DFT results

1. ZrMoN2 (R-3m): PBEsol lattice parameter along the a axis 3.159 Å, unit cell dimension c 14.95 Å, D_calc 8.294 g/cm³, average nearest-neighbor distance 2.203 Å
2. ordered Ge1.5Si1.5N4 (P-6), biaxial ε_∥ = -1%, (0001) plane: PBEsol lattice parameter along the a axis 7.755 Å, unit cell dimension c 3.008 Å, D_calc 4.391 g/cm³, average nearest-neighbor distance 1.757 Å, min. Ge–1NN distance 1.817 Å, longest Ge–X distance (X = first-shell neighbor) 1.844 Å
3. W3MoSe6Te2 (P3m1), -0.75% biaxial strain in the (0001) plane: PBE+D3(BJ) lattice parameter along the a axis 3.308 Å, unit cell dimension c 26.12 Å, D_calc 9.230 g/cm³, average nearest-neighbor distance 2.564 Å, min. W–1NN distance 2.533 Å, longest W–X distance (X = first-shell neighbor) 2.707 Å
4. GaAlN2O8 (C2), biaxial ε_∥ = +0.8%, (001) plane: PBE lattice parameter along the a axis 6.283 Å, cell length b 6.508 Å, unit cell dimension c 6.582 Å, D_calc 3.119 g/cm³, average nearest-neighbor distance 1.458 Å, min. Ga–1NN distance 1.871 Å
5. TaSbO5 (Amm2), -2.4% uniaxial strain along [010]: PBEsol lattice parameter along the a axis 3.845 Å, cell length b 3.770 Å, unit cell dimension c 13.18 Å, D_calc 6.654 g/cm³, average nearest-neighbor distance 1.922 Å, min. O–1NN distance 1.866 Å
6. Cu3Zn2Al5 (Cm), uniaxial [001] strain of -2.4%: PBEsol lattice parameter along the a axis 12.18 Å, cell length b 4.222 Å, unit cell dimension c 6.861 Å, D_calc 5.264 g/cm³, average nearest-neighbor distance 2.474 Å, min. Zn–1NN distance 2.489 Å
7. TiFe2Rh2Pt3 (Ibam): PBE lattice parameter along the a axis 5.444 Å, cell length b 10.83 Å, unit cell dimension c 7.834 Å
8. In4NPAs2 (R3m), -3% uniaxial strain along [0001]: PBE lattice parameter along the a axis 4.170 Å, unit cell dimension c 39.66 Å, D_calc 5.454 g/cm³, average nearest-neighbor distance 2.459 Å, min. N–1NN distance 2.166 Å, longest N–X distance (X = first-shell neighbor) 2.453 Å
9. Fe4Zr2Ge5 (Ibam): PBE lattice parameter along the a axis 7.735 Å, cell length b 16.26 Å, unit cell dimension c 5.242 Å
10. TiNiSi2 (P4/mmm), -2% biaxial strain in the (001) plane: PBEsol lattice parameter along the a axis 3.701 Å, unit cell dimension c 3.560 Å, D_calc 5.542 g/cm³, average nearest-neighbor distance 2.568 Å, min. Si–1NN distance 2.568 Å, longest Si–X distance (X = first-shell neighbor) 2.617 Å
11. GaB5N3Sb3 (C2): PBE+D3(BJ) lattice parameter along the a axis 8.862 Å, cell length b 5.068 Å, unit cell dimension c 9.898 Å, D_calc 4.029 g/cm³, average nearest-neighbor distance 1.701 Å, conventional-cell β 100.1 °
12. HfTi3Si4 (P21/m), -0.75% uniaxial strain along [100]: r²SCAN lattice parameter along the a axis 5.021 Å, cell length b 3.672 Å, unit cell dimension c 13.25 Å, D_calc 5.904 g/cm³, average nearest-neighbor distance 2.497 Å, min. Ti–1NN distance 2.563 Å
13. NaZnHCl2 (Pmmm), at 5 GPa: PBE lattice parameter along the a axis 3.351 Å, cell length b 3.457 Å, unit cell dimension c 6.905 Å, D_calc 3.327 g/cm³, average nearest-neighbor distance 2.263 Å
14. BiSb3Se4Te2 (Pm), biaxial ε_∥ = +2.4%, (001) plane: PBE+D3(BJ) lattice parameter along the a axis 7.352 Å, cell length b 4.234 Å, unit cell dimension c 9.626 Å, D_calc 6.561 g/cm³, average nearest-neighbor distance 2.869 Å, min. Bi–1NN distance 2.922 Å
15. Zn2Ge (Fd-3m): PBEsol lattice parameter along the a axis 7.295 Å, D_calc 6.960 g/cm³, average nearest-neighbor distance 2.727 Å
16. NbWV2S8 (P-6m2), spins ferromagnetic: PBE+D3(BJ) lattice parameter along the a axis 3.185 Å, unit cell dimension c 23.60 Å, D_calc 5.087 g/cm³, average nearest-neighbor distance 2.390 Å
17. ScYO3 (R3c), uniaxial [0001] strain of -1.5%: r²SCAN lattice parameter along the a axis 5.589 Å, unit cell dimension c 14.20 Å, D_calc 4.719 g/cm³, average nearest-neighbor distance 2.104 Å, min. O–1NN distance 2.071 Å, longest O–X distance (X = first-shell neighbor) 2.360 Å [expt.: unstrained ScYO3 (perovskite, Pnma): density = 4.931 g/cm³ (from unit-cell volume)]
18. Pb3Sn3STe5 (Pmmm): r²SCAN lattice parameter along the a axis 4.503 Å, cell length b 6.382 Å, unit cell dimension c 13.53 Å, D_calc 7.039 g/cm³, average nearest-neighbor distance 3.144 Å
19. L12 Ni3Pt (Pm-3m): PBE lattice parameter along the a axis 3.655 Å, D_calc 12.62 g/cm³, average nearest-neighbor distance 2.584 Å [expt.: a = 3.67 Å (cP4)]
20. Fe2Pt3 (R-3m), biaxial ε_∥ = -0.5%, (0001) plane: LDA lattice parameter along the a axis 2.700 Å, unit cell dimension c 31.75 Å, D_calc 17.32 g/cm³, average nearest-neighbor distance 2.507 Å, min. Pt–1NN distance 2.583 Å, longest Pt–X distance (X = first-shell neighbor) 2.831 Å
21. Si (silicon): PBEsol lattice parameter along the a axis 5.433 Å, D_calc 2.326 g/cm³, average nearest-neighbor distance 2.353 Å [expt.: a = 5.431 Å (diamond, 298 K), density = 2.3 g/cm³ (bulk)]
22. ordered MoS0.5Te1.5 (P3m1): rev-vdW-DF2 lattice parameter along the a axis 3.439 Å, unit cell dimension c 13.61 Å, D_calc 7.230 g/cm³, average nearest-neighbor distance 2.632 Å
23. Li2TaNbO6 (R3), at 10 GPa: PBE lattice parameter along the a axis 5.135 Å, unit cell dimension c 13.66 Å, D_calc 6.130 g/cm³, average nearest-neighbor distance 1.923 Å, min. Nb–1NN distance 1.888 Å, longest Nb–X distance (X = first-shell neighbor) 2.110 Å
24. KV4O8 (Cm): PBE+U lattice parameter along the a axis 14.07 Å, cell length b 3.077 Å, unit cell dimension c 9.935 Å, conventional-cell β 134.3 °
25. Na2Cu4S3 (C2/m): r²SCAN lattice parameter along the a axis 15.96 Å, cell length b 3.798 Å, unit cell dimension c 10.20 Å, D_calc 4.478 g/cm³, average nearest-neighbor distance 2.402 Å, conventional-cell β 107.9 ° [expt.: a = 15.63, b = 3.86, c = 10.33 Å (diffraction, on the paper's own axes), density = 4.45 g/cm³ (Ag4K2S3 type, single crystal, directly measured density)]
26. WMo5 (P4/mmm), -2.4% uniaxial strain along [001]: PBEsol lattice parameter along the a axis 3.155 Å, unit cell dimension c 9.184 Å, D_calc 12.06 g/cm³, average nearest-neighbor distance 2.704 Å, min. Mo–1NN distance 2.703 Å, longest Mo–X distance (X = first-shell neighbor) 2.709 Å
27. omega-phase titanium: LDA lattice parameter along the a axis 4.451 Å, unit cell dimension c 2.770 Å, D_calc 5.016 g/cm³, average nearest-neighbor distance 2.637 Å, min. Ti–1NN distance 2.570 Å, longest Ti–X distance (X = first-shell neighbor) 2.919 Å [expt.: a = 4.625, c = 2.813 Å (ω, hexagonal, 298 K); Ti (α, hexagonal, P63/mmc): density = 4.505 g/cm³ (293 K)]
28. LaAg2 (Imma), biaxial ε_∥ = +3%, (010) plane: PBEsol lattice parameter along the a axis 4.936 Å, cell length b 6.866 Å, unit cell dimension c 8.375 Å, D_calc 8.300 g/cm³, average nearest-neighbor distance 2.956 Å, min. La–1NN distance 3.213 Å
29. GaAlSe3 (C2/m): PBE lattice parameter along the a axis 16.43 Å, cell length b 3.858 Å, unit cell dimension c 7.469 Å, D_calc 4.798 g/cm³, average nearest-neighbor distance 2.471 Å, conventional-cell β 102.8 °
30. KCoO2 (I-4), biaxial ε_∥ = +1.5%, (001) plane: PBE lattice parameter along the a axis 5.851 Å, unit cell dimension c 7.090 Å, D_calc 3.558 g/cm³, average nearest-neighbor distance 2.087 Å, min. K–1NN distance 2.814 Å, out-of-plane strain ε_⊥ for the (001) orientation -2.568 % [expt.: unstrained KCoO2 (tetragonal, P4/nmm): density = 3.65 g/cm³ (powder, directly measured, not X-ray density)]
31. ordered Cd0.5Zn0.5S (P-4m2): LDA lattice parameter along the a axis 3.890 Å, unit cell dimension c 5.605 Å, D_calc 4.735 g/cm³, average nearest-neighbor distance 2.358 Å, min. Cd–1NN distance 2.486 Å, longest Cd–X distance (X = first-shell neighbor) 2.486 Å
32. Ta3NbS7Se (P3m1), biaxial ε_∥ = +1.5%, (0001) plane: PBE+D3(BJ) lattice parameter along the a axis 3.368 Å, unit cell dimension c 23.35 Å, D_calc 6.798 g/cm³, average nearest-neighbor distance 2.488 Å, min. Se–1NN distance 2.599 Å, longest Se–X distance (X = first-shell neighbor) 2.599 Å